DFT results

TiW4 (I4/mmm) by PBE -> energy of formation -0.1 eV per atom
LuAcCl6 (P4_2/m) by r2SCAN+rVV10 -> energy of formation -2.7 eV per atom
CdVO3Cl (C2/m) by r2SCAN+rVV10 -> energy of formation -2.1 eV per atom
LaLu2BiO6 (R3) by PBE -> energy of formation -2.9 eV per atom
NaBaPO4 (P3m1) by HSE06 -> energy of formation -2.7 eV per atom
BaAuTeF (P-6m2) by r2SCAN+rVV10 -> energy of formation -2.0 eV per atom
TlWF6 (R-3m) by r2SCAN -> energy of formation -2.6 eV per atom
ordered MnSe0.5S0.5 (Pmmn) by r2SCAN+rVV10 -> energy of formation -1.0 eV per atom
YCo4Cu (P-6m2) by r2SCAN -> energy of formation 0.0 eV per atom
thorium(IV) selenide (Pnma) by PBE -> energy of formation -1.7 eV per atom
RbK3ZnO3 (P1) by PBEsol -> energy of formation -1.2 eV per atom
Ca2BeN2 (C2/m) by r2SCAN+rVV10 -> energy of formation -1.1 eV per atom
bismuth thiobromide (Pnma) by HSE06+D3 -> energy of formation -0.6 eV per atom [experimental value: formation enthalpy -168 kJ/mol (give or take 0.02, at 298 K, from decomposition pressures)]
Ba3Er4O9 (P3) by r2SCAN -> energy of formation -3.4 eV per atom
CrVN2 (Pmm2) by r2SCAN+rVV10 -> energy of formation -1.1 eV per atom
calcite-type AlBO3 (R-3c) by PBEsol -> energy of formation -2.8 eV per atom
K2Ga4O7 (P-31m) by r2SCAN -> energy of formation -2.1 eV per atom
Ra2SbBr (Fm-3m) by HSEsol -> energy of formation -1.6 eV per atom
La2Pd9Zn2Al6 (R-3m) by PBE -> energy of formation -0.8 eV per atom
V6NiSn (Pm-3) by r2SCAN -> energy of formation -0.1 eV per atom
Gd2CoMnO6 (P21/c) by PBE -> energy of formation -2.4 eV per atom
LiRh2B2 (Fddd) by PBE -> energy of formation -0.3 eV per atom
CuAlSi2P4 (I-4), no spin by r2SCAN -> energy of formation -0.4 eV per atom
BaBe2P2 (I4/mmm) by PBE -> energy of formation -0.7 eV per atom